In experiments on BiSBr (Pnma), the volume is 26.00 Å³/atom (diffraction). When BiSBr (Pnma) is calculated with HSE06+D3, the V/N is 25.8 Å³ per atom.

When lead indium niobate (Imm2, No. 44) is calculated with DD-r²SCANH with spin-orbit coupling, the calculated band gap is 4.28 eV.

When Rb2LiSbCl6 (P-3m1, #164) is calculated with r²SCAN+rVV10, the quadrupole coupling eQV_zz of ¹²¹Sb is 0.91 mm/s.

We ran r2SCAN meta-GGA on LaAgO<sub>3</sub> (Pnma, No. 62) and found that its magnetic moment is 0.00 Bohr magnetons per atom.

We ran r2SCAN meta-GGA on CaNi<sub>2</sub>Si (Pnma, No. 62) and found that its density ρ is 5.06 g/cc, its decomposition energy (negative if stable) is 74 meV per atom, its energy of cohesion is 4.49 eV per atom and its Fermi-level density of states is 0.49 per eV per atom.

When Ca<sub>3</sub>Zr<sub>2</sub>TiO<sub>9</sub> (P2<sub>1</sub>/c, No. 14) is calculated with at 0 K, the Pockels tensor, the maximum clamped Pockels coefficient r^S is 0.00 pm/V, the max. n³r^S/ε (ε parallel to the field) is 0.00 pm/V and the maximum clamped electro-optic figure of merit n³r is 0.0 pm/V.

We ran PBEsol with the coupling to phonons on SrCuSi<sub>3</sub> (I4mm, No. 107) and found that its linear specific heat coefficient is 3.14 mJ/(mol K²).

When Na<sub>2</sub>Sr<sub>2</sub>Hg (P4/nmm, No. 129) is calculated with r2SCAN meta-GGA, the spectral width of the transparent region above the lowest plasmon frequency is 0.00 eV, the width of the spectral range with hyperbolic behavior is 0.00 eV, the chroma √(a*² + b*²) is 14, the CIE L* is 90, the a* is -5 and the yellowness (b*) is 13.